Computed values

According to PET-OMat-S (machine-learned potential), Sc2BiFeO6 (R3) (+4.5% biaxial strain in the (11-20) plane) has an atomic volume of 13.1 Å³/atom.
According to PBE+D3(BJ), Al$_{4}$TeSe$_{2}$S (P3m1) has an atomic volume of 25.1 Å³/atom.
According to CHGNet 0.3.0+D3(BJ) (machine-learned potential), InAlP$_{2}$ (P-4m2) has an atomic volume of 22.2 Å³/atom.
According to DFT-PBEsol, WVSn$_{2}$S$_{8}$ (C2/m) has an atomic volume of 21.7 Å³/atom.
According to DFT-PBE, La$_{2}$MoSbSe$_{2}$ (P-4m2) has an atomic volume of 26.6 Å³/atom.
At the PET-OMAD-S (machine-learned potential) level, Ta2NbMoC2 (P3m1) shows an atomic volume of 13.3 Å³/atom.
According to DFT-PBEsol, CoPd2NiGe4 (Pm) has an atomic volume of 14.4 Å³/atom.
According to DFT-PBEsol, LaCuPb (P6$_{3}$/mmc) has an atomic volume of 24.8 Å³/atom.
At the DFT-PBE level, NiAs-type PtPb shows an atomic volume of 23.5 Å³/atom. When it is measured, the volume is 21.49 Å³/atom (diffraction).
According to DFT-PBEsol, CdZn$_{3}$O$_{4}$ (Pm) has an atomic volume of 12.9 Å³/atom.
At the PBE+U level, Rb$_{4}$Mn$_{3}$O$_{6}$ (P-1) shows an atomic volume of 21.0 Å³/atom.
At the r²SCAN+rVV10 level, WMoS$_{4}$ (P-6m2) shows an atomic volume of 18.1 Å³/atom.
According to PET-OMat-S (machine-learned potential), ScAlN2 (I41/amd) (at 9 GPa) has an atomic volume of 9.8 Å³/atom.
According to r²SCAN+rVV10, ZrSe$_{2}$ (P-3m1) has an atomic volume of 25.7 Å³/atom.
According to PET-MAD-S 1.6 (machine-learned potential), Zn$_{3}$Hg$_{3}$Se$_{2}$Te$_{4}$ (P3m1) has an atomic volume of 29.9 Å³/atom.
At the rev-vdW-DF2 level, ReMo$_{3}$S$_{8}$ (P-6m2) shows an atomic volume of 18.0 Å³/atom.
At the DFT-PBEsol level, Cs3Bi (P63/mmc) shows an atomic volume of 51.6 Å³/atom.
At the PET-MAD-S 1.6 (machine-learned potential) level, YInSnMoS$_{8}$ (I-4m2) shows an atomic volume of 25.3 Å³/atom.
According to DFT (LDA), SbTaC2 (R3m) has an atomic volume of 18.2 Å³/atom.
According to DFT-PBE, SrAl2Si2 (P-3m1) has an atomic volume of 22.8 Å³/atom.
At the DFT-PBEsol level, SrNiOTe (Cmcm) shows an atomic volume of 20.6 Å³/atom.
According to DFT-PBEsol, Al$_{3}$InP$_{4}$ (P-43m) (under uniaxial strain of -1% in the [001] direction) has an atomic volume of 21.5 Å³/atom.
At the rSCAN level, Li$_{2}$IrGa (F-43m) shows an atomic volume of 13.1 Å³/atom. Experimentally, Li2IrGa (Fm-3m) has a volume of 13.77 Å³/atom (diffraction).
At the DFT-PBE level, TbTe (I4/mmm) (remark: not the ground state) shows an atomic volume of 30.9 Å³/atom. Measurements on TbTe (Fm-3m) find a volume of 28.40 Å³/atom (diffraction).